{"formula": "As4 Be1 Mg1 Si2", "sg": "I4̄, no. 82", "xc": "DFT (PBEsol)", "remark": "without LO-TO splitting", "highest-frequency Γ mode without LO–TO splitting [cm^-1]": 478}
{"formula": "HfTiMnAu", "sg": "P4mm", "xc": "HSE06 hybrid DFT", "remark": "without LO-TO splitting", "highest-frequency Γ mode without LO–TO splitting [cm^-1]": 309}
{"formula": "ferroelectric orthorhombic ZrO₂", "case": "+3.6% shear deformation between [001] and [010]", "measured": "unstrained ZrO2 (monoclinic, P21/c): highest zone-centre phonon 753 cm⁻¹ (powder, Raman spectroscopy)", "xc": "DFT (PBEsol)", "remark": "without LO-TO splitting", "highest-frequency Γ mode without LO–TO splitting [cm^-1]": 712}
{"formula": "Hf1 O4 Sn1", "sg": "Pmmm, no. 47", "xc": "HISS", "remark": "without LO-TO splitting", "highest-frequency Γ mode without LO–TO splitting [cm^-1]": 834}
{"formula": "Hf1 N2 Ti2", "sg": "Immm, no. 71", "xc": "DFT (PBEsol)", "remark": "without LO-TO splitting", "highest-frequency Γ mode without LO–TO splitting [cm^-1]": 623}
{"formula": "BaCaOS", "sg": "P63mc", "xc": "SevenNet-0 (machine-learned potential)", "remark": "without LO-TO splitting", "highest-frequency Γ mode without LO–TO splitting [cm^-1]": 541}
{"formula": "In4 Lu1 S8 Sc1", "sg": "C2/m, no. 12", "case": "ε_biax = -3% in the (010) plane, all other strains zero", "xc": "r2SCAN meta-GGA", "remark": "without LO-TO splitting", "highest-frequency Γ mode without LO–TO splitting [cm^-1]": 328}
{"formula": "D022 WNi₃", "xc": "SevenNet-l3i5 (machine-learned potential)", "remark": "without LO-TO splitting", "highest-frequency Γ mode without LO–TO splitting [cm^-1]": 241}
{"formula": "La1 Pd1 Pt4", "sg": "Cmmm, no. 65", "case": "at the lattice parameters of LaPdNi₄", "xc": "MACE-MPA-0 (machine-learned potential)", "remark": "without LO-TO splitting", "highest-frequency Γ mode without LO–TO splitting [cm^-1]": 349}
{"formula": "S2 Sn1 Te2 Zr1", "sg": "P3m1, no. 156", "xc": "DFT-LDA", "remark": "without LO-TO splitting", "highest-frequency Γ mode without LO–TO splitting [cm^-1]": 302}
{"formula": "Mo4 Nb2 W3", "sg": "P3̄m1, no. 164", "case": "-0.5% biaxial strain parallel to (0001)", "xc": "DFT (PBEsol)", "remark": "without LO-TO splitting", "highest-frequency Γ mode without LO–TO splitting [cm^-1]": 258}
{"formula": "Co1 Ge1 Ir1 Ti1", "sg": "I4̄m2, no. 119", "case": "+2% uniaxial strain parallel to [001]", "xc": "r2SCAN meta-GGA", "remark": "without LO-TO splitting", "highest-frequency Γ mode without LO–TO splitting [cm^-1]": 300}
{"formula": "Br6 Cd1 Ga1 Rb1", "sg": "P312, no. 149", "xc": "DFT (PBEsol)", "remark": "without LO-TO splitting", "highest-frequency Γ mode without LO–TO splitting [cm^-1]": 200}
{"formula": "Hf1 N1 Sc2", "sg": "Immm, no. 71", "case": "-2.4% biaxial strain parallel to (001)", "xc": "PET-OMat-S (machine-learned potential)", "remark": "without LO-TO splitting", "highest-frequency Γ mode without LO–TO splitting [cm^-1]": 548}
{"formula": "Cd1 Ga2 Se4", "sg": "P4̄2m, no. 111", "case": "at the lattice parameters of ZnGa₂Se₄", "measured": "unstrained Cd1 Ga2 Se4 (I-4): highest zone-centre phonon 257 cm⁻¹ (single crystal, room-temperature Raman)", "xc": "PET-OMAD-S+D3(BJ) (machine-learned potential)", "remark": "without LO-TO splitting", "highest-frequency Γ mode without LO–TO splitting [cm^-1]": 276}
{"formula": "Pt1 Rh1 Y1 Zn1", "sg": "F4̄3m, no. 216", "xc": "SevenNet-0 (machine-learned potential)", "remark": "without LO-TO splitting", "highest-frequency Γ mode without LO–TO splitting [cm^-1]": 152}
{"formula": "CaGe4O9", "sg": "C2", "case": "+0.5% biaxial strain in the (010) plane", "xc": "DFT (PBEsol)", "remark": "without LO-TO splitting", "highest-frequency Γ mode without LO–TO splitting [cm^-1]": 861}
{"formula": "Zr2SnS5Se", "sg": "P3m1", "case": "at 2 GPa", "xc": "rVV10", "remark": "without LO-TO splitting", "highest-frequency Γ mode without LO–TO splitting [cm^-1]": 339}
{"formula": "Au1 Rh2 Zr1", "sg": "P4/mmm, no. 123", "xc": "rev-vdW-DF2", "remark": "without LO-TO splitting", "highest-frequency Γ mode without LO–TO splitting [cm^-1]": 198}
{"formula": "YAlTe2", "sg": "Pm", "xc": "PET-MAD-S 1.6 (machine-learned potential)", "remark": "without LO-TO splitting", "highest-frequency Γ mode without LO–TO splitting [cm^-1]": 297}
{"formula": "Nb1 Ti1 V1 W1", "sg": "F4̄3m, no. 216", "case": "at a pressure of 3 GPa", "xc": "HSE06 hybrid DFT", "remark": "without LO-TO splitting", "highest-frequency Γ mode without LO–TO splitting [cm^-1]": 234}
{"formula": "Al1 Ga2 P3", "sg": "P3m1, no. 156", "case": "at the lattice parameters of Ga₂AlAs₃", "xc": "HSE06 hybrid DFT", "remark": "without LO-TO splitting", "highest-frequency Γ mode without LO–TO splitting [cm^-1]": 419}
{"formula": "GePtO4", "sg": "Cmmm", "xc": "MACE-MPA-0 (machine-learned potential)", "remark": "without LO-TO splitting", "highest-frequency Γ mode without LO–TO splitting [cm^-1]": 682}
{"formula": "Cd1 Ir1 Pb1 Rh1", "sg": "F4̄3m, no. 216", "xc": "DFT (PBEsol)", "remark": "without LO-TO splitting", "highest-frequency Γ mode without LO–TO splitting [cm^-1]": 164}
{"formula": "Cu2 Mg1 Sc1", "sg": "Fm3̄m, no. 225", "xc": "HSE06 hybrid DFT", "remark": "without LO-TO splitting", "highest-frequency Γ mode without LO–TO splitting [cm^-1]": 267}
{"formula": "TiRh2", "sg": "Cmmm", "case": "+1% biaxial strain in the (001) plane, other dimensions held", "xc": "r2SCAN meta-GGA", "remark": "without LO-TO splitting", "highest-frequency Γ mode without LO–TO splitting [cm^-1]": 265}
{"formula": "Mn2 O6 Zr1", "sg": "P3̄1m, no. 162", "case": "at a pressure of 10 GPa", "xc": "DFT (PBEsol)", "remark": "not the ground state; without LO-TO splitting", "highest-frequency Γ mode without LO–TO splitting [cm^-1]": 797}
{"formula": "MnPd5P", "sg": "P4/mmm", "case": "on the lattice of MnNi5P", "xc": "PET-OMat-S (machine-learned potential)", "remark": "without LO-TO splitting", "highest-frequency Γ mode without LO–TO splitting [cm^-1]": 536}
{"formula": "Pt5Au", "sg": "P4/mmm", "case": "+2.4% biaxial strain in the (001) plane, other dimensions held", "xc": "HSE06 hybrid DFT", "remark": "without LO-TO splitting", "highest-frequency Γ mode without LO–TO splitting [cm^-1]": 169}
{"formula": "gamma-CuBr", "sg": "F4̄3m, no. 216", "measured": "highest zone-centre phonon 135 cm⁻¹ (77 K, inelastic neutron scattering)", "xc": "DFT-LDA", "remark": "without LO-TO splitting", "highest-frequency Γ mode without LO–TO splitting [cm^-1]": 160}
{"formula": "Al1 Ga1 Ni4 Sn2", "sg": "Pmmm, no. 47", "xc": "DFT (PBEsol)", "remark": "without LO-TO splitting", "highest-frequency Γ mode without LO–TO splitting [cm^-1]": 283}
{"formula": "cubic double perovskite Sr₂AlTaO₆", "xc": "r2SCAN+D3(BJ)", "remark": "without LO-TO splitting", "highest-frequency Γ mode without LO–TO splitting [cm^-1]": 879}